First-principles data

crystal	symmetry	system	experiment	theory	remark	formation energy [eV per atom]
Pd₇Cu₄In	P1̄	-	-	r2SCAN+SOC	doubtful: it includes the strain energy of another functional's geometry	-0.20
Sr₂PdIn₂Sn₄	I4/mmm	-	-	SevenNet-l3i5 (machine-learned potential)	-	-0.45
TaTiCoRu₅	Pm	-	-	r2SCAN+rVV10	doubtful: it includes the strain energy of another functional's geometry	-0.14
W₆S₈Te₃Se	Cm	-	-	r2SCAN+D3(BJ)	doubtful: it includes the strain energy of another functional's geometry	-0.65
beta-OsP₄	P1̄	-	-	DFT (PBEsol)	-	-0.45
Nb5Se4	I4/m	-	-	SCAN+rVV10	doubtful: it includes the strain energy of another functional's geometry	-0.77
Ca₂Pd₆Ga	C2/m	-	-	r2SCAN+D3(BJ)-ATM	-	-0.67
Hf₃Zr₂CN₄	I4/mmm	-	-	hybrid DFT (HSE06)	doubtful: it includes the strain energy of another functional's geometry	-1.68
TiAuAl	I4mm	-	-	MACE-MPA-0 (machine-learned potential)	-	-0.43
TeO₂	Ima2	-	TeO2 (P43212): formation enthalpy -322.7 kJ/mol, or -1.115 eV/atom (298.15 K)	DFT (PBEsol)	-	-1.02
NbMoS₄	Pmmn	2D form, 1 monolayer	-	DFT (LDA)	doubtful: it includes the strain energy of another functional's geometry	-1.07
LaCo₂Ga₅	Immm	-	-	hybrid DFT (HSE06)	-	-0.34
TaNb₂Si₂	P4/mbm	-	-	MS-B86bl	-	-0.62
ZrScPd₁₆	C2/m	-	-	hybrid DFT (HSE06)	doubtful: it includes the strain energy of another functional's geometry	-0.54
Sc₆As₂S	C2/m	-	-	optPBE-vdW	doubtful: it includes the strain energy of another functional's geometry	-1.11
NbV₃Rh₄In₂	Amm2	-	-	DFT (r2SCAN)	-	-0.41
Ca₂PdPtO₆	P312	-	-	LAK	-	-1.77
Cu₂ZnSiS₃Te	Cm	-	-	PET-OMAD-S+D3(BJ) (machine-learned potential)	-	-0.47
ScHfTaO₆	P4₂nm	-	-	DFT (LDA)	doubtful: it includes the strain energy of another functional's geometry	-3.73
HfZrN2O	I4mm	-	-	MACE-MPA-0 (machine-learned potential)	-	-2.21
Ag₃Hg₂In₃Te₆Se₂	P1	-	-	PET-MAD-S 1.6 (machine-learned potential)	-	-0.36
Ba2Cu3BiO6	P4/mmm	-	-	TM	doubtful: it includes the strain energy of another functional's geometry	-1.49
Hf₄GeC₂Bi	P6̄m2	-	-	PET-OMAD-S (machine-learned potential)	-	-0.79
IrCo₄Al₅	Cmmm	-	-	r2SCAN+rVV10	-	-0.62
MoCu	P4/mmm	-	-	SCAN+rVV10	doubtful: it includes the strain energy of another functional's geometry	0.26
LaAl	Cmcm	-	-	DFT (PBEsol)	-	-0.41
MgYCu₂	Fm3̄m	-	-	rev-vdW-DF2	-	-0.23
MgIrZn	I4mm	-	-	PET-OMAD-S (machine-learned potential)	-	-0.27
Sr₄CuAg₃Zn₂	Cm	-	-	DFT (r2SCAN)	-	-0.21
PdNiSn	P6̄2m	-	-	DFT (r2SCAN)	-	-0.26
CaNi₄Si₂	P4₂/mnm	-	-	DFT (PBEsol)	-	-0.58
Sc₃ZrO₆	P2₁/m	-	-	hybrid DFT (HSE06)	-	-3.55